First-principles data

Calculations on cubic InNbF6 (space group Fm-3m) with HSE06 hybrid DFT yield a lattice constant a of 9.423 Å, a density of 2.554 g/cm³ and a mean distance to the nearest neighbour of 2.012 Å.
As measured, PtAl2 (Fm-3m) has a volume of 17.20 Å³/atom (diffraction). Calculations on fluorite-type PtAl2 (space group Fm-3m) with DFT-LDA yield a volume of 16.7 Å³/atom.
Calculations on HfWRuC (space group P-6m2) with r2SCAN meta-GGA yield a density of 14.32 g/cm³, a mean distance to the nearest neighbour of 2.315 Å, a lattice constant a of 3.053 Å, a lattice constant c of 13.66 Å and a mean distance from the Hf site to its 3 nearest neighbours of 2.248 Å.
With r2SCAN meta-GGA, we obtain for La4SnPb3O4 (space group I4mm) a density of 7.817 g/cm³, a mean distance to the nearest neighbour of 2.655 Å, a lattice constant a of 5.861 Å, a lattice constant c of 16.82 Å, a mean distance from Sn to its 4 nearest neighbours of 3.197 Å and a mean distance from Pb to its 4 nearest neighbours of 3.207 Å.
Calculations on hexagonal CdYZn4 (space group P6/mmm) with MACE-MPA-0 (machine-learned potential) yield a bulk modulus of 65 GPa.
With HSE06 hybrid DFT, we obtain for rhombohedral Hg2Zn3S5 (space group R3m) (remark: without LO-TO splitting) a highest zone-center phonon of 335 cm-1.
Calculations on rhombohedral Lu2RhNi3 (space group R-3m) with PET-OMat-S (machine-learned potential) (remark: without LO-TO splitting) yield a highest zone-center phonon of 282 cm-1.
Calculations on orthorhombic Cd2SeS (space group Cmmm) with r2SCAN meta-GGA yield a theoretical band gap of 1.42 eV.
Calculations on hexagonal yttrium disilicide (YSi2) (space group P6/mmm) (+1.2% uniaxial strain along [1-100]) with SevenNet-0 (machine-learned potential) yield a lowest optical phonon at the zone centre (negative if imaginary) of -53.57 cm⁻¹.
With PET-OMat-S+D3(BJ) (machine-learned potential), we obtain for trigonal ZrSn2S5Se (space group P3m1) (+1.6% biaxial strain in the (0001) plane) a volume of 23.3 Å³/atom.
With rev-vdW-DF2, we obtain for CdHg6Te7 (space group R3m) a theoretical band gap of 0.00 eV.
With DFT (PBEsol), we obtain for rhombohedral Sr3W2O9 (space group R-3m) a volume of 12.7 Å³/atom.
Calculations on tetragonal RhAgCu4 (space group P4/mmm) with HSE06 hybrid DFT yield a density of states within about 0.2 eV of the Fermi level of 0.423 states/eV per atom.
With DFT (PBEsol), we obtain for trigonal NaIrS2 (space group P3m1) (remark: doubtful: the cell is unstable against strain in DFT) an elastic constant C11 of 157.5 GPa, an elastic constant C12 of 59.91 GPa, an elastic constant C13 of 46.60 GPa, an elastic constant C33 of 97.86 GPa and an elastic constant C44 of -13.48 GPa.
With r2SCAN meta-GGA, we obtain for rhombohedral SrNiAuZn (space group R3m) a lowest optical phonon at the zone centre (negative if imaginary) of 72.60 cm⁻¹.
Calculations on FrAg3S2 (space group P-3m1) with DFT (PBEsol) yield a static dielectric constant of 7.3.